{"compound": "In4Al2N4AsP", "space_group": "Cm, no. 8", "method": "LDA", "computed energy gap [eV]": 0.00}
{"compound": "tin lead silicide SnPb5Si2", "space_group": "Cm, no. 8", "method": "PBE", "ρ_calc [g/cm³]": 6.972, "mean distance to the closest neighbouring atom [Å]": 2.644, "unit cell dimension a [Å]": 9.086, "unit-cell edge length b [Å]": 9.401, "unit-cell parameter c [Å]": 8.110, "cell angle beta (conventional cell) [°]": 123.6}
{"compound": "ordered Cs3OBr0.5I0.5", "space_group": "P4/mmm, no. 123", "method": "PBE", "ΔHf [eV/atom]": -1.27}
{"compound": "CsCl-type ruthenium aluminide", "system": "-2.4% biaxial strain in the (001) plane", "method": "MACE-MPA-0 (machine-learned potential)", "E_strain [meV/atom]": 20.16, "avg. in-plane stress (+ = tension) [GPa]": -9.904}
{"compound": "ordered Sc3Mg0.5Cd0.5C", "space_group": "Fm-3m, no. 225", "system": "+1.5% biaxial strain in the (001) plane", "method": "r2SCAN", "electronic DOS in a window of about ±0.2 eV centered on the Fermi energy [states/eV per atom]": 1.057}
{"compound": "ordered Sc0.5Al0.5N", "space_group": "P-3m1, no. 164", "system": "+0.75% biaxial strain in the (0001) plane", "method": "PBE", "computed direct band gap [eV]": 1.446}
{"compound": "rock-salt ZrC", "space_group": "Fm-3m", "method": "PBEsol", "remark": "doubtful", "mean atomic volume [Å3/atom]": 12.7, "experimental value": "volume = 12.98 Å³/atom (298 K, diffraction)"}
{"compound": "yttrium rhenium rhodium silicide YReRh2Si2", "space_group": "Cmmm, no. 65", "method": "PBE", "electronic DOS in a window of about ±0.2 eV centered on the Fermi energy [states/eV per atom]": 0.693}